Computed values

beryllium (P4$_{2}$/mnm, No. 136) by GGA-PBE -> density of states N(E) averaged over approximately E$_{F}$ ± 0.2 eV 0.078 states/eV per atom
Zn$_{9}$Cd (Amm2, No. 38), at p = 7.5 GPa by r²SCAN -> maximum first-shell bond length around cadmium 2.878 angstrom, dilatation ΔV/V -6.959 %
spinel trihafnium tetranitride by HSE06@PBE -> computed band gap 2.00 eV; vs observed: Hf3N4 (I-43d): band gap 2.05 eV (soft X-ray absorption and emission spectroscopy)
Zn$_{3}$CdMg$_{2}$O$_{6}$ (Pmmm, No. 47), +0.8% (001) biaxial strain by PBE0@PBE -> computed E$_{g}$ (direct) 3.701 eV
AlInSb2 (Ima2) by HSE (remark: doubtful: it includes the strain energy of another functional's geometry) -> E − E(P$\bar{4}$m2 ordering) 4.337 meV atom⁻¹
Ti$_{3}$SrBa$_{2}$O$_{9}$ (Pm, No. 6), -1.2% (001) biaxial strain by MACE-MPA-0+D3(BJ) (machine-learned potential) -> E(ε) − E(0) 2.795 meV atom⁻¹, average in-plane stress (tensile positive) -2.228 GPa
Sn$_{2}$Cs$_{2}$Cl$_{3}$Br$_{3}$ (Cm, No. 8), lattice fixed to that of Cs$_{2}$Ge$_{2}$Cl$_{3}$Br$_{3}$ by HSE -> computed band gap 0.00 eV; vs observed: unstrained CsSnCl1.5Br1.5 (alloy, Pm-3m): band gap 2.26 eV (diffuse reflectance)
Ni$_{2}$Ti$_{2}$GeSi$_{3}$ (Pm, No. 6) by LDA -> lowest zone-centre optic mode frequency (negative when imaginary) -43.89 cm⁻¹
Mo$_{2}$W$_{2}$Se$_{3}$Te$_{5}$ (P3m1, No. 156) by LDA (remark: doubtful: it includes the strain energy of another functional's geometry) -> formation energy from the elements -0.33 eV/atom
spinel zinc aluminum sulfide by PBE+rVV10L -> average electron effective mass 0.43 m_e
stannite AZTS by PBE0@PBE -> computed E$_{g}$ (direct) 2.013 eV
hexagonal caesium magnesium chloride (P6$_{3}$/mmc, No. 194), -4.5% (0001) biaxial strain by PET-OMAD-S (machine-learned potential) -> E(ε) − E(0) 16.09 meV atom⁻¹, average in-plane stress (tensile positive) -2.411 GPa
NaVPO5 (C2/c), spins ferromagnetic by GGA-PBEsol (remark: doubtful: two programs disagree under PBEsol) -> largest atomic spin magnetic moment 1.024 μB
HfSSe (P2/m, No. 10), ε_[001] = +1%, uniaxial by PBE+D3(BJ) -> a 5.946 angstrom, b 3.651 angstrom, c-axis length 6.383 angstrom, crystal density 6.939 g/cm3, mean nearest-neighbor separation 2.584 angstrom, shortest S–neighbor distance in the first coordination shell 2.545 angstrom
RuFe (Cmmm) by GGA-PBE -> computed band gap 0.00 eV
PtPd$_{2}$Co (P2/m, No. 10) by EAM (force field) -> cell volume per atom 13.8 A^3/atom